Computed values

Task: estimate the PBE result for the (11-20) surface of In2GaAlN4 (space group P3m1) (6.7 Å film).
Answer: electron affinity 4.48 eV

Q: What does PBE0@PBE give for a slab model of the (110) surface of BP (about 11 Å thick, with As for the outermost P)?
A: The electron affinity is 4.21 eV.

Q: What does PBE give for a neutral Bi vacancy in CuBiOTe (space group P4/nmm) (32-atom cell)?
A: The density of states within about 0.4 eV of the Fermi level is 0.258 states/eV per atom.

Task: estimate the PBEsol result for CoNi₂Si₆ (space group P-3m1).
Answer: volume 12.7 Å³ per atom

Task: estimate the PET-MAD-S 1.6 (machine-learned potential) result for the (0001) surface of Ir2ZnSi2 (space group P-3m1) (11.0 Å film).
Answer: surface energy 1.55 J/m²

Task: estimate the r²SCAN result for Zn replacing Ni in NiSi (space group Pmmn) (1 in 16).
Answer: density of states within about 0.4 eV of the Fermi level 0.311 states/eV per atom

Task: estimate the PBEsol result for Al₃SbAs₂ (space group P3m1) (remark: doubtful: it includes the strain energy of another functional's geometry).
Answer: formation energy -0.29 eV per atom

Task: estimate the PBEsol result for Ga₂AlAs₂Sb (space group I-4m2) (remark: doubtful: it includes the strain energy of another functional's geometry).
Answer: formation energy -0.25 eV per atom

Q: What does PBE give for a (100)-oriented surface of IrCuAl₄ (space group I422) (12.2 Å film)?
A: The mean distance to the nearest neighbour is 2.509 Å, the distance between the film's outermost nuclei is 10.88 Å and the shortest distance between two atoms is 2.449 Å.

Q: What does PBEsol give for chalcopyrite AgAlS₂?
A: The volume is 20.7 Å³ per atom.
When AgAlS2 (I-42d) is measured, the volume is 20.80 Å³/atom (diffraction).

Q: What does rev-vdW-DF2 give for As replacing Te (site 4 of 6) in Bi₃SbTe₆ (space group R3m) (16.7% As)?
A: The theoretical widest gap near the Fermi level is 0.284 eV and the theoretical gap between filled and empty levels is 0.000 eV.

Task: estimate the RPBE result for the (010) surface of Ba2LaTaO6 (space group C2/m) (12.1 Å film).
Answer: ionization energy 4.75 eV

Task: estimate the PBE result for a neutral missing K atom in K₂PdH₄ (space group I4/mmm) (35-atom cell).
Answer: density of states within about 0.4 eV of the Fermi level 0.172 states/eV per atom

Task: estimate the HSE06@PBE result for HfZrSi₂O₈ (space group I-4m2).
Answer: theoretical widest gap near the Fermi level 6.835 eV and theoretical gap between filled and empty levels 6.835 eV

Q: What does PW91 give for Ni2GeSi (space group P21/m) (remark: doubtful: it includes the strain energy of another functional's geometry)?
A: The formation energy is -0.36 eV per atom.

Q: What does PBE+D3(BJ) give for a 2D slab of Pt₄Se₃S₃Te₂ (remark: doubtful)?
A: The electron affinity is 4.68 eV.

Task: estimate the HSE06@PBE result for a (10-10)-oriented surface of wurtzite SiC (10.7 Å film, hydrogen-capped).
Answer: theoretical smallest direct gap 4.055 eV
Experiment gives bulk SiC (3C, F-43m) a smallest direct gap of 6.0 eV (298 K).

Task: estimate the HSE06@PBE result for Te substituting for Se in rock-salt CaSe (space group Fm-3m) (1 in 16).
Answer: theoretical widest gap near the Fermi level 3.081 eV and theoretical gap between filled and empty levels 3.081 eV
Measurements on undoped CaSe (NaCl structure, Fm-3m) find a band gap of 3.85 eV (2 K, indirect, X-Gamma).

Task: estimate the r²SCAN result for the (11-20) surface of InBP2 (space group R3m) (3.6 Å film).
Answer: ionization energy 5.53 eV

Task: estimate the LDA result for Ag₂Au₃Bi (space group R32) (remark: doubtful: it relaxed to a cell whose proportions differ from the given one's by over 8%).
Answer: volume 18.1 Å³ per atom

Q: What does PET-OMAD-S (machine-learned potential) give for the (11-20) surface of Al4P2AsSb (space group R3m) (8.0 Å film)?
A: The surface energy is 0.73 J/m².

Q: What does rev-vdW-DF2 give for a (110)-oriented surface of WGeSi (space group I4mm) (6.9 Å film)?
A: The work function is 4.52 eV.

Task: estimate the LDA result for a (010)-oriented surface of InAl₃As₄ (space group Cm) (6.1 Å film).
Answer: electron affinity 5.03 eV

Q: What does LDA give for a (110)-oriented surface of rock-salt NiO (7.2 Å film) (remark: doubtful)?
A: The work function is 5.23 eV.
Measurements on NiO (NaCl type, Fm-3m) find a work function of 5.55 eV.

Q: What does PBEsol give for a neutral missing Mo atom in CrMoCN (space group P-6m2) (32-atom cell, from the pure elements)?
A: The formation energy is 3.15 eV.

Q: What does r²SCAN give for a neutral missing C atom (site 1 of 3) in ZrTa₅C₆ (space group P-3m1) (48-atom cell)?
A: The mean outward shift of the defect site's first shell of neighbours is 0.039 Å and the largest shift of a host atom is 0.043 Å.

Q: What does AM05 give for YAgMg (space group P-62m) (remark: doubtful: it includes the strain energy of another functional's geometry)?
A: The formation energy is -0.11 eV per atom.

Task: estimate the WC result for the (11-20) surface of CdInAlO4 (space group R3m) (8.4 Å film) (remark: doubtful: it includes the strain energy of another functional's geometry).
Answer: surface energy 1.06 J/m²

Q: What does PBE give for the (10-10) surface of sudburyite (PdSb) (space group P63/mmc) (3.5 Å film)?
A: The work function is 4.96 eV.

Q: What does r²SCAN give for a sheet of In2Sb2Te5Se?
A: The theoretical band gap is 0.51 eV.

Task: estimate the HSE06 result for a sheet of HfZrSe4.
Answer: electron affinity 4.93 eV

Q: What does vdW-DF-cx give for a 2D slab of Hf₃SSe₂Te₃ (space group Cm) (2 layers) (remark: doubtful)?
A: The work function is 4.84 eV.